1. rock salt ScN (space group Fm-3m): hybrid DFT (HSE06) average volume per atom 11.3 A^3/atom; vs experiment: volume 10.94 Å³/atom (diffraction)